DFT results

HfNbAlC [P-3m1] by PET-OMat-S (machine-learned potential) => shear modulus (VRH average) 100.8 GPa, E_VRH 245.1 GPa, single-crystal elastic constant C11 272.4 GPa, single-crystal elastic constant C12 68.21 GPa, single-crystal elastic constant C13 89.64 GPa, single-crystal elastic constant C33 255.2 GPa
monoclinic AlIn₂YN₄ [P2/m, #10] by LDA => shear modulus (VRH average) 107.4 GPa, E_VRH 269.5 GPa, Hill-averaged Poisson ratio 0.255, polycrystalline longitudinal elastic wave velocity v_l 6.800 km/s, polycrystalline transverse sound velocity 3.900 km/s
4H diamond (C) [P63/mmc] by PBEsol => shear modulus (VRH average) 530.1 GPa, E_VRH 1143 GPa, single-crystal elastic constant C11 1197 GPa, single-crystal elastic constant C12 109.5 GPa, single-crystal elastic constant C13 42.81 GPa; vs lab value: C (cubic, Fd-3m): shear modulus 532.23 GPa (298 K, quasi-isotropic); C (diamond, Fd-3m): Young's modulus 1140 GPa (approximate)
In4PAs3 [P3m1] by LDA (remark: doubtful) => shear modulus (VRH average) 25.01 GPa, E_VRH 66.12 GPa, single-crystal elastic constant C11 95.55 GPa, single-crystal elastic constant C12 53.40 GPa, single-crystal elastic constant C13 34.45 GPa, single-crystal elastic constant C33 121.0 GPa
hexagonal tantalum disilicide by PET-OMat-S (machine-learned potential) => shear modulus (VRH average) 128.6 GPa, E_VRH 311.7 GPa, single-crystal elastic constant C11 337.2 GPa, single-crystal elastic constant C12 69.24 GPa, single-crystal elastic constant C13 102.8 GPa, single-crystal elastic constant C33 411.2 GPa; vs lab value: shear modulus 151 GPa (295 K, resonant ultrasound spectroscopy), Young's modulus 359 GPa (295 K, resonant ultrasound spectroscopy), C11 375.3 GPa (resonant ultrasound spectroscopy), C12 78.4 GPa (resonant ultrasound spectroscopy), C13 90.1 GPa (resonant ultrasound spectroscopy), C33 476.7 GPa (at room temperature, by resonant ultrasound spectroscopy)
trigonal Zr₂HfS₃Se₃ [P3m1, #156] by PET-MAD-S 1.6+D3(BJ) (machine-learned potential) => shear modulus (VRH average) 23.68 GPa, E_VRH 58.44 GPa, single-crystal elastic constant C11 127.1 GPa, single-crystal elastic constant C12 24.10 GPa, single-crystal elastic constant C13 10.46 GPa, single-crystal elastic constant C33 39.48 GPa
rhombohedral RuV₂MnO₆ [R3, #146] by PET-OMat-S (machine-learned potential) => shear modulus (VRH average) 52.73 GPa, E_VRH 142.9 GPa, single-crystal elastic constant C11 224.0 GPa, single-crystal elastic constant C12 139.8 GPa, single-crystal elastic constant C13 131.0 GPa, single-crystal elastic constant C33 223.9 GPa
cubic Cd₃BaTe₄ [Pm3̄m, #221] by MACE-MPA-0 (machine-learned potential) => shear modulus (VRH average) 15.39 GPa, E_VRH 40.26 GPa, single-crystal elastic constant C11 69.23 GPa, single-crystal elastic constant C12 17.77 GPa, single-crystal elastic constant C44 10.77 GPa
Cd2ZnTe3 [P3m1] by MACE-MPA-0 (machine-learned potential) => shear modulus (VRH average) 13.64 GPa, E_VRH 36.44 GPa, single-crystal elastic constant C11 58.20 GPa, single-crystal elastic constant C12 27.12 GPa, single-crystal elastic constant C13 23.30 GPa, single-crystal elastic constant C33 69.27 GPa
CdZn5S6 [P3m1] by Stillinger-Weber (force field) => shear modulus (VRH average) 27.61 GPa, E_VRH 74.12 GPa, single-crystal elastic constant C11 116.1 GPa, single-crystal elastic constant C12 55.92 GPa, single-crystal elastic constant C13 59.04 GPa, single-crystal elastic constant C33 124.8 GPa
HgZnS2 [P3m1] by Stillinger-Weber (force field) => shear modulus (VRH average) 28.10 GPa, E_VRH 76.08 GPa, single-crystal elastic constant C11 130.3 GPa, single-crystal elastic constant C12 67.37 GPa, single-crystal elastic constant C13 63.93 GPa, single-crystal elastic constant C33 130.1 GPa
wurtzite gallium(III) antimonide by PBE (remark: doubtful) => shear modulus (VRH average) 27.06 GPa, E_VRH 67.89 GPa, single-crystal elastic constant C11 84.96 GPa, single-crystal elastic constant C12 32.62 GPa, single-crystal elastic constant C13 19.12 GPa, single-crystal elastic constant C33 103.0 GPa; vs lab value: GaSb (F-43m): shear modulus 34 GPa (polycrystal, 298 K); GaSb (cubic, F-43m): Young's modulus 76 GPa (298 K)